In experiments on unstrained NbN (P-6m2), the volume is 10.44 Å³/atom (diffraction). When WC-type NbN (+1.5% biaxial strain parallel to (0001)) is calculated with GGA-PBEsol, the cell volume per atom is 10.9 Å³/atom.
When Si₄CSn₃ (No. 6) (ε_[100] = +1.6%, uniaxial) is calculated with GGA-PBEsol, the cell volume per atom is 21.7 Å³/atom.
In experiments on Cu (Fm-3m), the volume is 11.81 Å³/atom (diffraction). When fcc Cu is calculated with rev-vdW-DF2, the cell volume per atom is 11.9 Å³/atom.
Experimentally, MgGeO3 (C2/c) at ambient pressure has a volume of 10.88 Å³/atom (293 K, diffraction). We ran PBE+D3(BJ) on MgGeO3 (P4mm) (at 1 GPa) and found that its cell volume per atom is 11.3 Å³/atom.
We ran PBE+U on SrPb₂Cr₃O₉ (No. 42) and found that its cell volume per atom is 12.0 Å³/atom.
When LiSrVO₄ (No. 63) is calculated with PBE+U, the cell volume per atom is 14.8 Å³/atom.
When tetragonal K₂SnBr₆ (No. 128) (+2.4% biaxial strain parallel to (001)) is calculated with MACE-MPA-0 (machine-learned potential), the cell volume per atom is 37.5 Å³/atom.
When HfTaNbC3 (P3m1) is calculated with r²SCAN, the cell volume per atom is 11.6 Å³/atom.
We ran r²SCAN on Hf₃SiO₈ (No. 71) (Immm ordering) and found that its cell volume per atom is 11.2 Å³/atom.
We ran GGA-PBE on InGa4As5 (Imm2) and found that its cell volume per atom is 24.9 Å³/atom.
We ran GGA-PBE on La2Cr2Fe15 (R-3m) and found that its cell volume per atom is 13.7 Å³/atom.
We ran GGA-PBEsol on L12-ordered Cu₃Ag and found that its cell volume per atom is 12.7 Å³/atom.
We ran r²SCAN on ordered W₀.₅Mo₀.₅ (No. 146) (-1.2% biaxial strain parallel to (10-10)) and found that its cell volume per atom is 15.9 Å³/atom.
When HfGe₅N₈ (No. 82) is calculated with GGA-PBEsol, the cell volume per atom is 11.9 Å³/atom.
We ran PBE+D3(BJ) on TaNb₂Se₆ (No. 12) (-3% biaxial strain parallel to (001)) and found that its cell volume per atom is 20.0 Å³/atom.
When CdSn₃O₄ (No. 25) (P = 4.5 GPa) is calculated with r2SCAN+D3(BJ), the cell volume per atom is 15.5 Å³/atom.
Measurements on YCu5 (P6/mmm) find a volume of 14.81 Å³/atom (diffraction). We ran MACE-MPA-0 (machine-learned potential) on CaCu5-type YCu₅ and found that its cell volume per atom is 15.2 Å³/atom.
We ran r²SCAN on Pb2WO5 (C2/m) and found that its cell volume per atom is 17.7 Å³/atom.
Experiment gives unstrained AlN (P63mc) a volume of 10.43 Å³/atom (diffraction). We ran DFT-LDA on 2H-AlN (-2.4% biaxial strain parallel to (0001)) and found that its cell volume per atom is 9.9 Å³/atom.
When CsCl-type RhAl is calculated with GGA-PBE, the cell volume per atom is 13.6 Å³/atom.
Experiment gives Si2N2O (Cmc21) at ambient pressure a volume of 11.70 Å³/atom (diffraction). When Si2N2O (Cmc21) (at 5 GPa) is calculated with GGA-PBE, the cell volume per atom is 11.7 Å³/atom.
We ran GGA-PBEsol on Ti₃Co₃Ge₂Si (No. 189) (+0.5% biaxial strain parallel to (0001)) and found that its cell volume per atom is 13.1 Å³/atom.
When cubic perovskite SrFeO₃ (No. 221) (spin-polarized, FM) is calculated with GGA-PBE, the cell volume per atom is 11.5 Å³/atom.
When Ba₆TiSiO₁₀ (No. 121) is calculated with GGA-PBEsol, the cell volume per atom is 17.0 Å³/atom.
We ran RPBE on NaSnP (No. 186) and found that its cell volume per atom is 27.6 Å³/atom.
When WMoS2Se2 (P3m1) (-1% biaxial strain in the (0001) plane) is calculated with GFN1-xTB (tight binding), the cell volume per atom is 17.8 Å³/atom.
We ran PET-OMat-S (machine-learned potential) on ZrMoN₂ (No. 166) (P = 5 GPa) and found that its cell volume per atom is 10.8 Å³/atom.
When Ir₂CoNi₅Si₈ (No. 6) (+4.5% biaxial strain parallel to (001)) is calculated with GGA-PBE, the cell volume per atom is 13.4 Å³/atom.
We ran PBE+D3(BJ) on MgLi₃ (No. 194) and found that its cell volume per atom is 18.6 Å³/atom.
When GdCo₂SnGe (No. 107) is calculated with GGA-PBE, the cell volume per atom is 17.9 Å³/atom.
We ran GGA-PBE on Fe₆ZnGe (No. 10) and found that its cell volume per atom is 12.3 Å³/atom.
When AlInGa2O6 (R3) is calculated with GGA-PBE, the cell volume per atom is 10.4 Å³/atom.